Crystal  Space group  Case  Functional  Result  experimental value
AuCl3  P2_1/c  -0.5% uniaxial strain along [100]  HSE06+D3  length of lattice vector a 6.677 Å; lattice constant b 11.19 Å; c 6.704 Å; density ρ 4.438 g/cm³; mean nearest-neighbour (NN) spacing 2.267 Å; smallest first-neighbour distance of chlorine 2.241 Å  AuCl3 (P21/c): a = 6.57, b = 11.04, c = 6.44 Å (X-ray cell quoted from Acta Cryst. 11, on the paper's own axes); unstrained AuCl3 (P21/c): density = 4.7 g/cm³
Si9C7  P3m1  -  r2SCAN+rVV10  length of lattice vector a 2.819 Å; mean nearest-neighbour (NN) spacing 1.885 Å; smallest first-neighbour distance of carbon 1.540 Å; longest C bond length in the first coordination shell 1.910 Å  -
VNi  P4/mmm  -1% uniaxial strain along [001]  DFT (r2SCAN)  length of lattice vector a 2.510 Å; c 3.673 Å; density ρ 7.870 g/cm³; mean nearest-neighbour (NN) spacing 2.510 Å; smallest first-neighbour distance of nickel 2.510 Å; longest Ni bond length in the first coordination shell 2.554 Å  -
AgCu2Sn4  R-3m  -  DFT (r2SCAN)  length of lattice vector a 4.367 Å; c 27.16 Å; density ρ 7.884 g/cm³; mean nearest-neighbour (NN) spacing 2.712 Å  -
3R-TaS2  R3m  -  r2SCAN+D3(BJ)  length of lattice vector a 3.321 Å; c 18.31 Å; density ρ 6.982 g/cm³; mean nearest-neighbour (NN) spacing 2.466 Å; smallest first-neighbour distance of sulfur 2.466 Å; longest S bond length in the first coordination shell 2.468 Å  a = 3.32, c = 17.94 Å (3-layer polytype, powder X-ray diffraction); TaS2 (hexagonal): density = 6.86 g/cm³ (298 K)
Ba3Y4O9  R3  -  DFT (PBEsol)  length of lattice vector a 6.046 Å; c 25.28 Å; density ρ 5.674 g/cm³; mean nearest-neighbour (NN) spacing 2.293 Å; smallest first-neighbour distance of oxygen 2.194 Å; longest O bond length in the first coordination shell 2.423 Å  a = 6.11, c = 25.187 Å (293 K, X-ray and neutron powder diffraction)
Ga2BN3  Imm2  at 5 GPa  DFT (r2SCAN)  length of lattice vector a 2.934 Å; lattice constant b 8.835 Å; c 4.250 Å; density ρ 5.797 g/cm³; mean nearest-neighbour (NN) spacing 1.695 Å; smallest first-neighbour distance of nitrogen 1.545 Å  -
K2PbCl4  C2/m  -1.6% biaxial strain in the (001) plane  hybrid DFT (HSE06)  length of lattice vector a 14.27 Å; lattice constant b 4.120 Å; c 8.823 Å; density ρ 3.193 g/cm³; mean nearest-neighbour (NN) spacing 2.970 Å; smallest first-neighbour distance of chlorine 2.845 Å  -
Co3Pt4Cu  P4/mmm  -  DFT (r2SCAN)  length of lattice vector a 2.697 Å; c 14.70 Å; density ρ 15.84 g/cm³; mean nearest-neighbour (NN) spacing 2.635 Å  -
CuInTe2  Pmn2_1  +3% biaxial strain in the (001) plane  DFT (r2SCAN)  length of lattice vector a 4.558 Å; lattice constant b 9.138 Å; c 5.978 Å; density ρ 5.783 g/cm³; mean nearest-neighbour (NN) spacing 2.659 Å; smallest first-neighbour distance of copper 2.594 Å  unstrained CuInTe2 (chalcopyrite, I-42d): density = 6.1 g/cm³
ordered In0.75Ga0.25As  I4/mmm  at 1.5 GPa  DFT (r2SCAN)  length of lattice vector a 5.580 Å; c 11.12 Å; density ρ 6.844 g/cm³; mean nearest-neighbour (NN) spacing 2.728 Å; smallest first-neighbour distance of gallium 2.637 Å; longest Ga bond length in the first coordination shell 2.790 Å  -
Ru4Co2NiAl7  C2/m  -  DFT (PBEsol)  length of lattice vector a 12.40 Å; lattice constant b 4.127 Å; c 8.752 Å; density ρ 7.332 g/cm³; mean nearest-neighbour (NN) spacing 2.496 Å; lattice angle β of the conventional cell 128.9 degrees  -